Computed values

Q: What does MACE-MPA-0 (machine-learned potential) give for Ga4P2AsSb (P3m1)?
A: The shear modulus (Hill average) is 33.35 GPa, the Young's modulus (Hill average) is 85.42 GPa, the elastic constant C11 is 103.3 GPa, the elastic constant C12 is 42.62 GPa, the elastic constant C13 is 38.30 GPa and the elastic constant C33 is 143.2 GPa.

Task: estimate the MEAM (force field) result for FeCo2Ni2 (C2/m).
Answer: shear modulus (Hill average) 80.11 GPa, Young's modulus (Hill average) 212.4 GPa, Poisson's ratio (Hill average) 0.326, longitudinal speed of sound in a polycrystal 5.998 km/s, transverse speed of sound in a polycrystal 3.049 km/s and elastic Debye temperature 454.4 K

Task: estimate the PBE result for CsRbPtCl3Br3 (R3m).
Answer: shear modulus (Hill average) 4.89 GPa, Young's modulus (Hill average) 12.41 GPa, elastic constant C11 15.94 GPa, elastic constant C12 5.70 GPa, elastic constant C13 5.30 GPa and elastic constant C33 16.33 GPa

Q: What does PBE give for CuAu-ordered Ga₂AsP?
A: The shear modulus (Hill average) is 45.64 GPa, the Young's modulus (Hill average) is 112.0 GPa, the energy of mixing from GaP and GaAs in the F-43m structure is 9.506 meV/atom, the Poisson's ratio (Hill average) is 0.227, the longitudinal speed of sound in a polycrystal is 5.311 km/s and the transverse speed of sound in a polycrystal is 3.156 km/s.

Task: estimate the PET-OMat-S (machine-learned potential) result for Hf2ZrC2N (P2/m).
Answer: shear modulus (Hill average) 170.5 GPa, Young's modulus (Hill average) 412.4 GPa, highest zone-centre vibration of the computed cell 636.1 cm⁻¹, energy of mixing from Hf2ZrN3 and Hf2ZrC3 in the P2/m structure -62.75 meV/atom, Poisson's ratio (Hill average) 0.209 and longitudinal speed of sound in a polycrystal 6.543 km/s

Task: estimate the MACE-MPA-0 (machine-learned potential) result for rhombohedral GaAlLa₂O₆ (R3̄).
Answer: shear modulus (Hill average) 91.66 GPa, Young's modulus (Hill average) 235.1 GPa, highest zone-centre vibration of the computed cell 687.6 cm⁻¹ and energy of mixing from LaGaO3 and LaAlO3 in the R-3c structure 3.048 meV/atom

Q: What does SevenNet-0 (machine-learned potential) give for orthorhombic NiPdGeSi (Pmc2₁)?
A: The shear modulus (Hill average) is 31.95 GPa and the Young's modulus (Hill average) is 89.54 GPa.

Task: estimate the PBEsol result for cubic rubidium hexaiodoplatinate(IV) (Fm3̄m).
Answer: shear modulus (Hill average) 5.71 GPa, Young's modulus (Hill average) 14.91 GPa, elastic constant C11 17.54 GPa, elastic constant C12 10.36 GPa, elastic constant C44 7.79 GPa and Poisson's ratio (Hill average) 0.305

Q: What does PET-MAD-S 1.6 (machine-learned potential) give for monoclinic Ga₅PN₃As (Cm)?
A: The shear modulus (Hill average) is 68.39 GPa, the Young's modulus (Hill average) is 172.8 GPa, the highest zone-centre vibration of the computed cell is 597.8 cm⁻¹, the energy of mixing from Ga5P4As and Ga5N4As in the Cm structure is 101.2 meV/atom, the Poisson's ratio (Hill average) is 0.264 and the Vickers hardness (empirical estimate) is 10.33 GPa.

Task: estimate the PET-OMAD-S (machine-learned potential) result for trigonal In₃PSb₂ (P3m1).
Answer: shear modulus (Hill average) 20.89 GPa, Young's modulus (Hill average) 54.48 GPa, elastic constant C11 77.47 GPa, elastic constant C12 30.95 GPa, elastic constant C13 28.25 GPa and elastic constant C33 87.65 GPa

Q: What does PET-OMat-S (machine-learned potential) give for hexagonal NbTaN₂ (P6̄m2)?
A: The shear modulus (Hill average) is 178.1 GPa, the Young's modulus (Hill average) is 454.6 GPa, the elastic constant C11 is 565.3 GPa, the elastic constant C12 is 238.4 GPa, the elastic constant C13 is 207.1 GPa and the elastic constant C33 is 609.4 GPa.

Q: What does SevenNet-l3i5 (machine-learned potential) give for cubic nickel (Fm3̄m)?
A: The shear modulus (Hill average) is 85.90 GPa, the Young's modulus (Hill average) is 227.6 GPa, the elastic constant C11 is 282.9 GPa, the elastic constant C12 is 183.3 GPa, the elastic constant C44 is 123.8 GPa and the Poisson's ratio (Hill average) is 0.325.
In experiments on it, the shear modulus is 77 GPa (approximate), the Young's modulus is 210 GPa (approximate), the C11 is 261.2 GPa (0 K), the C12 is 147.3 GPa (single crystal, 293 K, adiabatic), the C44 is 123.5 GPa (single crystal, 298 K) and the Poisson's ratio is 0.3 (fcc).

Q: What does MACE-MPA-0 (machine-learned potential) give for Na6CuAgO4 (R-3)?
A: The shear modulus (Hill average) is 11.14 GPa, the Young's modulus (Hill average) is 30.66 GPa, the highest zone-centre vibration of the computed cell is 602.9 cm⁻¹, the Poisson's ratio (Hill average) is 0.376, the longitudinal speed of sound in a polycrystal is 4.147 km/s and the transverse speed of sound in a polycrystal is 1.846 km/s.

Task: estimate the PBE result for tetragonal Pt₂RbCs₃Cl₁₂ (P4̄m2).
Answer: shear modulus (Hill average) 4.95 GPa, Young's modulus (Hill average) 12.58 GPa, highest zone-centre vibration of the computed cell 317.9 cm⁻¹, energy of mixing from Cs2PtCl6 and Rb2PtCl6 in the Fm-3m structure 1.234 meV/atom, Poisson's ratio (Hill average) 0.271 and longitudinal speed of sound in a polycrystal 2.058 km/s

Q: What does PET-MAD-S 1.6 (machine-learned potential) give for monoclinic Bi₄LaMg₄Na (P2/m)?
A: The shear modulus (Hill average) is 21.80 GPa and the Young's modulus (Hill average) is 54.05 GPa.

Task: estimate the MACE-MPA-0 (machine-learned potential) result for NbW2Mo2 (C2/m).
Answer: shear modulus (Hill average) 119.5 GPa and Young's modulus (Hill average) 318.1 GPa

Q: What does PET-OMat-S (machine-learned potential) give for tetragonal Al₂CuNi (P4/mmm)?
A: The shear modulus (Hill average) is 55.80 GPa, the Young's modulus (Hill average) is 147.4 GPa, the elastic constant C11 is 170.0 GPa, the elastic constant C12 is 123.2 GPa, the elastic constant C13 is 121.0 GPa and the elastic constant C33 is 163.5 GPa.

Task: estimate the PBE result for tetragonal Sn₂TeSe (P4/mmm) (remark: doubtful).
Answer: shear modulus (Hill average) 27.49 GPa, Young's modulus (Hill average) 68.52 GPa, energy of mixing from SnTe and SnSe in the Fm-3m structure 29.62 meV/atom, Poisson's ratio (Hill average) 0.246, longitudinal speed of sound in a polycrystal 3.670 km/s and transverse speed of sound in a polycrystal 2.129 km/s

Q: What does PET-OMat-S (machine-learned potential) give for tetragonal CuAl (P4/mmm)?
A: The shear modulus (Hill average) is 38.85 GPa, the Young's modulus (Hill average) is 104.4 GPa, the Poisson's ratio (Hill average) is 0.344, the longitudinal speed of sound in a polycrystal is 5.384 km/s, the transverse speed of sound in a polycrystal is 2.626 km/s and the elastic Debye temperature is 370.3 K.
In the lab, CuAl (body-centred orthorhombic) shows a Young's modulus of 138 GPa.

Q: What does GFN1-xTB (tight binding) give for rhombohedral AlIn₄P₅ (R3m)?
A: The shear modulus (Hill average) is 26.64 GPa, the Young's modulus (Hill average) is 70.64 GPa, the elastic constant C11 is 106.4 GPa, the elastic constant C12 is 50.29 GPa, the elastic constant C13 is 44.38 GPa and the elastic constant C33 is 117.2 GPa.

Task: estimate the PET-OMat-S (machine-learned potential) result for cubic FeTa₃ (Fm3̄m).
Answer: shear modulus (Hill average) 61.85 GPa, Young's modulus (Hill average) 168.0 GPa, energy of mixing from Ta and Fe in the Im-3m structure 21.86 meV/atom, Poisson's ratio (Hill average) 0.358, longitudinal speed of sound in a polycrystal 4.262 km/s and transverse speed of sound in a polycrystal 2.006 km/s

Q: What does PBE give for rhombohedral In₂CTe (R3m) (remark: doubtful)?
A: The shear modulus (Hill average) is 19.73 GPa, the Young's modulus (Hill average) is 51.63 GPa, the elastic constant C11 is 96.12 GPa, the elastic constant C12 is 33.24 GPa, the elastic constant C13 is 18.95 GPa and the elastic constant C33 is 75.74 GPa.

Q: What does PET-OMAD-S+D3(BJ) (machine-learned potential) give for monoclinic sodium tetrachlorobismuthate (C2/m)?
A: The shear modulus (Hill average) is 8.88 GPa, the Young's modulus (Hill average) is 22.62 GPa and the Poisson's ratio (Hill average) is 0.274.

Q: What does PET-MAD-S 1.6 (machine-learned potential) give for rhombohedral GaScF₆ (R3̄)?
A: The shear modulus (Hill average) is 30.10 GPa, the Young's modulus (Hill average) is 61.78 GPa, the highest zone-centre vibration of the computed cell is 639.0 cm⁻¹, the energy of mixing from GaF3 and ScF3 in the R-3c structure is -0.473 meV/atom, the Poisson's ratio (Hill average) is 0.026 and the longitudinal speed of sound in a polycrystal is 4.168 km/s.